Computed values

Task: estimate the r2SCAN+rVV10 result for half-Heusler MnPtSn [F-43m].
Answer: maximum atomic magnetic moment μ_max 4.05 μB, magnetization 0.78 T and unsigned degree of spin polarisation at E_F 26 %
Measurements on MnPtSn (F-43m) find an ordered moment of 3.52 μB (cubic half-Heusler, for Mn, 2 K, powder neutron diffraction) and a saturation moment per atom of 1.17 μB (ground state).

Q: What does r2SCAN+rVV10 give for KMo2TcTe3 [Pm] (remark: the magnetic order is undecided)?
A: The maximum atomic magnetic moment μ_max is 0.36 μB, the magnetization is 0.03 T, the unsigned degree of spin polarisation at E_F is 27 % and the energy by which FM order is favored over the best competing order is 0.7 meV per magnetic atom.

Q: What does r²SCAN give for Mo3Mn3C [Fd-3m]?
A: The maximum atomic magnetic moment μ_max is 3.09 μB, the magnetization is 0.37 T and the unsigned degree of spin polarisation at E_F is 14 %.

Q: What does r²SCAN give for LaScIr2 [Fm-3m] (remark: the magnetic order is undecided)?
A: The maximum atomic magnetic moment μ_max is 0.18 μB, the magnetization is 0.04 T, the unsigned degree of spin polarisation at E_F is 14 % and the energy by which FM order is favored over the best competing order is 2.7 meV per magnetic atom.

Task: estimate the HSE result for α-manganese sulfide [Fm-3m].
Answer: maximum atomic magnetic moment μ_max 4.43 μB, magnetization 0.00 T and energy by which FM order is favored over the best competing order -73 meV per magnetic atom
Experimentally, it has an ordered moment of 5 μB (α, for Mn, 4.2 K).

Q: What does r²SCAN give for NaNiSe [P4/nmm]?
A: The maximum atomic magnetic moment μ_max is 0.90 μB, the magnetization is 0.22 T, the unsigned degree of spin polarisation at E_F is 100 % and the energy by which FM order is favored over the best competing order is 6.1 meV per magnetic atom.

Task: estimate the r²SCAN result for LiTe3Zr2 [R3m] (remark: the magnetic order is undecided).
Answer: maximum atomic magnetic moment μ_max 0.13 μB, magnetization 0.02 T, unsigned degree of spin polarisation at E_F 35 % and energy by which FM order is favored over the best competing order 2.8 meV per magnetic atom

Task: estimate the r2SCAN+rVV10 result for AgC2ITi4 [P-6m2].
Answer: maximum atomic magnetic moment μ_max 0.24 μB, magnetization 0.13 T, unsigned degree of spin polarisation at E_F 5 % and energy by which FM order is favored over the best competing order 4.4 meV per magnetic atom

Task: estimate the r2SCAN+U result for Ba2CoO6W [Fm-3m].
Answer: maximum atomic magnetic moment μ_max 2.65 μB, magnetization 0.00 T and energy by which FM order is favored over the best competing order -7 meV per magnetic atom
In the lab, Ba2CoO6W (Fm-3m) shows an ordered moment of 2 μB (cubic double perovskite, rock-salt ordered, powder, for Co, 2 K, neutron diffraction) and a saturation moment per atom of 0.21 μB (in a saturating field, 1.6 K, pulsed-field magnetization).

Q: What does r²SCAN give for B2Gd3N3 [Cmmm] (remark: the magnetic order is undecided)?
A: The maximum atomic magnetic moment μ_max is 6.91 μB, the magnetization is 0.00 T, the unsigned degree of spin polarisation at E_F is 0.0 % and the energy by which FM order is favored over the best competing order is -5 meV per magnetic atom.

Q: What does r²SCAN give for HfSb2Y2Zr [P-4m2] (remark: the magnetic order is undecided)?
A: The maximum atomic magnetic moment μ_max is 0.11 μB, the magnetization is 0.06 T, the unsigned degree of spin polarisation at E_F is 20 % and the energy by which FM order is favored over the best competing order is 2 meV per magnetic atom.

Task: estimate the r²SCAN result for FeInN2 [Pna21].
Answer: maximum atomic magnetic moment μ_max 3.40 μB, magnetization 0.00 T and energy by which FM order is favored over the best competing order -513 meV per magnetic atom

Q: What does r²SCAN give for GdGeH2Ni [P63/mmc] (remark: the magnetic order is undecided)?
A: The maximum atomic magnetic moment μ_max is 6.92 μB, the magnetization is 0.00 T, the unsigned degree of spin polarisation at E_F is 0.0 % and the energy by which FM order is favored over the best competing order is -2 meV per magnetic atom.

Task: estimate the r2SCAN+rVV10 result for AsH3Ni2O6 [Cm].
Answer: maximum atomic magnetic moment μ_max 1.65 μB, magnetization 0.00 T and energy by which FM order is favored over the best competing order -7 meV per magnetic atom

Q: What does r²SCAN give for Nb2ReRh [Fm-3m]?
A: The maximum atomic magnetic moment μ_max is 0.57 μB, the magnetization is 0.00 T, the unsigned degree of spin polarisation at E_F is 0.0 % and the energy by which FM order is favored over the best competing order is -17.2 meV per magnetic atom.

Q: What does HSE give for Li2CrO3 [C2/m]?
A: The maximum atomic magnetic moment μ_max is 1.65 μB, the magnetization is 0.00 T and the energy by which FM order is favored over the best competing order is -7 meV per magnetic atom.

Task: estimate the r²SCAN result for LiTcNiSi [F-43m] (remark: the magnetic order is undecided).
Answer: maximum atomic magnetic moment μ_max 0.24 μB, magnetization 0.09 T, unsigned degree of spin polarisation at E_F 2 % and energy by which FM order is favored over the best competing order 3.9 meV per magnetic atom

Task: estimate the r²SCAN result for AlMoNb2Zr2 [C2/m] (remark: the magnetic order is undecided).
Answer: maximum atomic magnetic moment μ_max 0.24 μB, magnetization 0.08 T, unsigned degree of spin polarisation at E_F 2 % and energy by which FM order is favored over the best competing order 3 meV per magnetic atom

Q: What does r²SCAN give for Mn2SSe [R-3m]?
A: The maximum atomic magnetic moment μ_max is 4.31 μB, the magnetization is 0.00 T and the energy by which FM order is favored over the best competing order is -109 meV per magnetic atom.

Task: estimate the r2SCAN+U result for olivine lithium cobalt phosphate.
Answer: maximum atomic magnetic moment μ_max 2.62 μB, magnetization 0.00 T and energy by which FM order is favored over the best competing order -9 meV per magnetic atom
As measured, it has an ordered moment of 3.54 μB (for Co, at a low temperature, by neutron diffraction, on a single crystal) and a saturation moment per atom of 0.5143 μB (olivine, orthorhombic, along b, pulsed-field magnetization).

Task: estimate the r²SCAN result for CaCoH3 [Pm-3m].
Answer: maximum atomic magnetic moment μ_max 1.41 μB, magnetization 0.00 T and energy by which FM order is favored over the best competing order -329 meV per magnetic atom

Task: estimate the r2SCAN+U result for FeLi2O6Tc [R-3].
Answer: maximum atomic magnetic moment μ_max 3.93 μB, magnetization 0.00 T and energy by which FM order is favored over the best competing order -58 meV per magnetic atom

Task: estimate the r²SCAN result for ClEu2H3 [P-3m1] (remark: the magnetic order is undecided).
Answer: maximum atomic magnetic moment μ_max 6.64 μB, magnetization 1.73 T and energy by which FM order is favored over the best competing order 0.0 meV per magnetic atom

Q: What does HSE give for Tl2NiMnO6 [P21/c]?
A: The maximum atomic magnetic moment μ_max is 2.71 μB, the magnetization is 0.54 T and the energy by which FM order is favored over the best competing order is 3 meV per magnetic atom.

Q: What does BEEF-vdW give for LaAgH3 [Pm-3m]?
A: The maximum atomic magnetic moment μ_max is 0.26 μB, the magnetization is 0.12 T, the unsigned degree of spin polarisation at E_F is 31 % and the energy by which FM order is favored over the best competing order is 10 meV per magnetic atom.

Q: What does r²SCAN give for CoO2Sr [Cmmm]?
A: The maximum atomic magnetic moment μ_max is 2.28 μB, the magnetization is 0.00 T and the energy by which FM order is favored over the best competing order is -10.2 meV per magnetic atom.

Q: What does r²SCAN give for Cd4Hf3Sc [I4/mmm] (remark: the magnetic order is undecided)?
A: The maximum atomic magnetic moment μ_max is 0.25 μB, the magnetization is 0.06 T, the unsigned degree of spin polarisation at E_F is 33 % and the energy by which FM order is favored over the best competing order is 1 meV per magnetic atom.

Q: What does r2SCAN+U give for FeO3Rh [R-3]?
A: The maximum atomic magnetic moment μ_max is 3.88 μB, the magnetization is 0.00 T and the energy by which FM order is favored over the best competing order is -23 meV per magnetic atom.

Task: estimate the r2SCAN+rVV10 result for Al3CrO4(OH)4 [R3m].
Answer: maximum atomic magnetic moment μ_max 2.39 μB, magnetization 0.00 T and energy by which FM order is favored over the best competing order -3 meV per magnetic atom

Task: estimate the r2SCAN+D4 result for Te2Ti3 [I4/mmm].
Answer: maximum atomic magnetic moment μ_max 0.95 μB, magnetization 0.00 T, unsigned degree of spin polarisation at E_F 0.0 % and energy by which FM order is favored over the best competing order -48 meV per magnetic atom

Q: What does r2SCAN+rVV10 give for As3Sr5 [P63/mcm]?
A: The maximum atomic magnetic moment μ_max is 0.05 μB, the magnetization is 0.05 T and the unsigned degree of spin polarisation at E_F is 36 %.

Task: estimate the r²SCAN result for In2LiRhZr2 [P4/mmm].
Answer: maximum atomic magnetic moment μ_max 0.16 μB, magnetization 0.06 T, unsigned degree of spin polarisation at E_F 21 % and energy by which FM order is favored over the best competing order 5 meV per magnetic atom